Within LAK, Heusler TaCo₂Al is found to have a net magnetization of 0.50 μB per atom. In the lab, it shows a saturation moment per atom of 0.375 μB.

Within DFT-HSE06, the Rh₃Ni(111) surface in Pm-3m (6.4 Å thick film) is found to have a net magnetization of 0.69 μB per atom.

Within DFT-PBEsol, a (001) surface slab of CrIr₂ (approximately 8 Å in thickness, {0001}-oriented in the parent hexagonal frame, cobalt in place of the outermost iridium) (remark: doubtful) is found to have a net magnetization of 0.03 μB per atom.

U₃Pd₂PtIn₃ in P-6 was studied in DFT-HSE06, where its net magnetization equals 0.78 μB per atom.

The (11-20) surface plane of CoAl (cobalt aluminide) in P3m1 (5.3 Å thick film) was studied in DFT-HSE06, where its net magnetization equals 0.90 μB per atom.

Fe₂Ir₂Rh₂Pt₃ in Cm was studied in DFT-PBEsol (remark: not the ground state), where its net magnetization equals 0.68 μB per atom.

Within LDA+SOC, TiAu2Cu in P4/mmm is found to have a net magnetization of 0.03 μB per atom.

Within DFT-r2SCAN, the MoCo₈(101) surface in I4/mmm (12.7 Å thick film) (remark: doubtful) is found to have a net magnetization of 1.44 μB per atom.

the MnPd₈(100) surface in I4/mmm (8.2 Å thick film) was studied in DFT-HSE06, where its net magnetization equals 0.83 μB per atom.

V₃S₄ (trivanadium tetrasulfide) in C2/m was studied in DFT-r2SCAN (remark: not the ground state), where its net magnetization equals 0.28 μB per atom.

MnAsSe₂S₂ in P-1 was studied in mBEEF, where its net magnetization equals 0.39 μB per atom.

Within r2SCAN+rVV10, the K₃CrH₆(110) surface in Fm-3m (5.9 Å thick film) is found to have a net magnetization of 0.30 μB per atom.